MgHgZn3S3Te2 [Cm]
functional: r2SCANh
calculated Eg^dir: 1.627 eV

stannite Cu2CdSnS4
functional: hybrid DFT (HSE06)
calculated Eg^dir: 1.234 eV
experiment: band gap = 1.4 eV (tetragonal)

full-Heusler ZrRu2Sn, +1% biaxial strain parallel to (001), zero out-of-plane strain
functional: HISS
remark: doubtful
calculated Eg^dir: 0.824 eV

ZrS3 [P21/m], -3.6% biaxial strain in the (001) plane
functional: r2SCAN+rVV10
calculated Eg^dir: 1.004 eV
experiment: unstrained ZrS3 (ZrSe3 type, P21/m): smallest direct gap = 2.57 eV (single crystal, E perpendicular to b, optical absorption)

ScGa2AlN4 [P3m1]
functional: DD-RSH-CAM
calculated Eg^dir: 4.085 eV

NaAlS2 [C2/c], fixed InAlS2 cell
functional: v2-sregTM
calculated Eg^dir: 3.007 eV

BaCu2S2 [I4_1/amd], -2% equibiaxial strain in (001)
functional: hybrid DFT (HSE06)
calculated Eg^dir: 2.694 eV
experiment: unstrained BaCu2S2 (α, Pnma): band gap = 2.3 eV

NaRbBi2S4 [C2]
functional: TASK
calculated Eg^dir: 2.819 eV

Li3LuBr6 [R3]
functional: HISS+SOC
calculated Eg^dir: 6.442 eV

BaCaIn2Al2Te8 [P422], -3% biaxial strain parallel to (001), zero out-of-plane strain
functional: DFT (PBEsol)
calculated Eg^dir: 0.808 eV

AgZnInSe3 [Cm], fixed AgCdInSe3 cell
functional: hybrid DFT (HSE06)
calculated Eg^dir: 0.812 eV

CdPb3Se2STe [Cm]
functional: DFT (r2SCAN)
calculated Eg^dir: 1.747 eV

B2S3 [Cmc21], -0.5% uniaxial strain along [100]
functional: hybrid DFT (HSE06)
calculated Eg^dir: 3.025 eV

R-Nb2O5
functional: B1WC
calculated Eg^dir: 4.308 eV
experiment: Nb2O5 (orthorhombic, Pbam): band gap = 3.5 eV

ScAl2Ga2N5 [R3m]
functional: hybrid DFT (HSE06)
calculated Eg^dir: 3.776 eV

Cs2AgIrCl6 [P-3m1]
functional: TASK
calculated Eg^dir: 2.670 eV

Mg2BeS3 [Cc]
functional: SCAN0
calculated Eg^dir: 5.565 eV

Li2AuInCl6 [R3]
functional: optB88-vdW
calculated Eg^dir: 1.818 eV

AlBN2 [R3m], at a pressure of 6 GPa
functional: hybrid DFT (HSE06)
calculated Eg^dir: 5.479 eV

HfIrSb [F-43m], fixed TiIrSb cell
functional: hybrid DFT (HSE06)
calculated Eg^dir: 2.697 eV

rock-salt NaBr [Fm-3m], +2.25% shear strain between [110] and [001]
functional: DFT (PBEsol)
calculated Eg^dir: 4.031 eV
experiment: unstrained NaBr (Fm-3m): band gap = 7.4 eV

ZnTe [P6_422], +0.75% uniaxial strain parallel to [0001]
functional: hybrid DFT (HSE06)
calculated Eg^dir: 1.336 eV
total energy per atom referenced to zero strain: 0.324 meV per atom
uniaxial stress σ (positive in tension): 0.532 GPa
experiment: unstrained ZnTe (zincblende, F-43m): band gap = 2.28 eV (300 K)

Fr2CuAgO4 [Amm2], +2% uniaxial strain along [100]
functional: hybrid DFT (HSE06)
calculated Eg^dir: 3.064 eV
total energy per atom referenced to zero strain: 4.229 meV per atom
uniaxial stress σ (positive in tension): 2.765 GPa

Cu4SnSiS6 [Cm]
functional: hybrid DFT (HSE06)
calculated Eg^dir: 1.547 eV
experiment: Cu2Sn0.5Si0.5S3 (alloy, Cc): band gap = 1.4 eV

BaV2PdO8 [P-3]
functional: HISS
calculated Eg^dir: 4.201 eV

Al7P4Sb3 [R3m]
functional: HISS
calculated Eg^dir: 1.517 eV

ZrSnO4 [Cmmm]
functional: hybrid DFT (HSE06)
calculated Eg^dir: 3.894 eV

ZrS2 [R-3m]
functional: rVV10
calculated Eg^dir: 1.413 eV

TlBiCl6 [P312], fixed InBiCl6 cell
functional: HSE06+D3
calculated Eg^dir: 3.406 eV

CsPbBr3 [R-3c], -1.5% biaxial strain in the (0001) plane
functional: GW (G0W0@r2SCAN)
calculated Eg^dir: 3.310 eV

rhombohedral WS2, +2.4% equibiaxial strain in (0001)
functional: DFT (PBEsol)
calculated Eg^dir: 1.595 eV
experiment: unstrained WS2 (3R, R3m): smallest direct gap = 2.06 eV (77 K, A exciton transition energy, exciton binding not added)

MgCaO2 [R-3m], on the lattice of MgCdO2
functional: hybrid DFT (HSE06)
calculated Eg^dir: 6.267 eV